{"formula": "hexagonal Pb2W", "sg": "P6222", "xc": "GGA-PBE", "lattice constant a [Å]": 5.575, "lattice constant c [Å]": 7.625, "density [g/cm³]": 14.52, "mean distance to the nearest neighbour [Å]": 2.994, "shortest distance between two atoms [Å]": 2.994}
{"formula": "HfNbN2", "sg": "P-6m2", "case": "Ta substituting for Nb, 25% Ta", "xc": "GGA-PBE", "lattice constant a [Å]": 3.049, "lattice constant c [Å]": 5.554, "mean distance from the doped site to its 6 nearest neighbours [Å]": 2.208, "change in volume per atom [%]": -0.002}
{"formula": "tetragonal AgSb3Ta2", "sg": "P-4m2", "xc": "GGA-PBEsol", "lattice constant a [Å]": 3.833, "lattice constant c [Å]": 8.311}
{"formula": "Cu2CdGeTe4", "sg": "C2", "case": "under +0.75% of biaxial strain in the (110) plane", "xc": "GGA-PBE", "lattice constant a [Å]": 8.692, "lattice constant b [Å]": 12.50, "lattice constant c [Å]": 6.186}
{"formula": "alpha-Si3N4", "sg": "P31c", "case": "Ga substituting for Si (site 2 of 2), 1 in 12", "xc": "GGA-PBEsol", "lattice constant a [Å]": 7.873, "lattice constant c [Å]": 5.634, "mean distance from the doped site to its 4 nearest neighbours [Å]": 1.876, "change in volume per atom [%]": 2.253}
{"formula": "AlInGa4P4As2", "sg": "Cm", "case": "Si substituting for P (next to 1 Al and 3 Ga), 1 in 12", "xc": "GGA-PBEsol", "lattice constant a [Å]": 6.856, "lattice constant b [Å]": 11.87, "lattice constant c [Å]": 6.868, "mean distance from the doped site to its 4 nearest neighbours [Å]": 2.392, "change in volume per atom [%]": 0.491}
{"formula": "monoclinic Al3Ga2", "sg": "C2/m", "xc": "GGA-PBE", "lattice constant a [Å]": 9.496, "lattice constant b [Å]": 2.945, "lattice constant c [Å]": 7.137, "density [g/cm³]": 4.247, "mean distance to the nearest neighbour [Å]": 2.858, "β of the conventional cell [°]": 120.3}
{"formula": "cubic elemental magnesium", "sg": "Fm-3m", "case": "Au_Mg, 1 of 27 replaced", "xc": "r²SCAN", "lattice constant a [Å]": 4.442, "mean distance from the doped site to its 12 nearest neighbours [Å]": 3.065, "change in volume per atom [%]": -2.731}
{"formula": "monoclinic silicon(IV) selenide", "sg": "C2/c", "case": "Cl_Se, 1 of 24 replaced", "xc": "PBE+D3(BJ)", "lattice constant a [Å]": 11.22, "lattice constant b [Å]": 5.748, "lattice constant c [Å]": 5.823, "mean distance from the doped site to its 2 nearest neighbours [Å]": 2.337, "change in volume per atom [%]": -1.043}
{"formula": "BiSbSe3", "case": "2D form", "xc": "GGA-PBE", "lattice constant a [Å]": 4.124, "height between the outermost atoms [Å]": 6.974}
{"formula": "tetragonal CaLiSb", "sg": "P4/nmm", "case": "Sn_Sb, +1% biaxial strain in the (001) plane (indexed on the ordered cell), 1 in 8", "xc": "GGA-PBEsol", "lattice constant a [Å]": 4.525, "lattice constant c [Å]": 7.247, "mean distance from the doped site to its 9 nearest neighbours [Å]": 3.060, "change in volume per atom [%]": 0.617}
{"formula": "ScGe2SbTe5", "sg": "P3m1", "xc": "rev-vdW-DF2", "lattice constant a [Å]": 4.212, "lattice constant c [Å]": 17.07}
{"formula": "orthorhombic lanthanum orthotantalate", "sg": "Cmc21", "xc": "GGA-PBE", "lattice constant a [Å]": 3.972, "lattice constant b [Å]": 14.99, "lattice constant c [Å]": 5.665, "experiment": "a = 3.948, b = 14.688, c = 5.679 Å (diffraction, on the paper's own axes)"}
{"formula": "rhombohedral CoNiSi4", "sg": "R-3m", "case": "Ge_Si (10-fold site), 1 of 16 replaced", "xc": "r²SCAN", "lattice constant a [Å]": 3.781, "lattice constant c [Å]": 18.55, "mean distance from the doped site to its 10 nearest neighbours [Å]": 2.544, "change in volume per atom [%]": 0.968}
{"formula": "hexagonal AgAsBa", "sg": "P63/mmc", "case": "Mg_Ag, 1 of 8 replaced", "xc": "GGA-PBE", "lattice constant a [Å]": 4.654, "lattice constant c [Å]": 9.173, "mean distance from the doped site to its 3 nearest neighbours [Å]": 2.652, "change in volume per atom [%]": 0.624}
{"formula": "Mg2CdZnO4", "sg": "R3m", "xc": "GGA-PBE", "lattice constant a [Å]": 3.104, "lattice constant c [Å]": 30.89, "density [g/cm³]": 5.613, "mean distance to the nearest neighbour [Å]": 2.175, "shortest distance between two atoms [Å]": 2.134}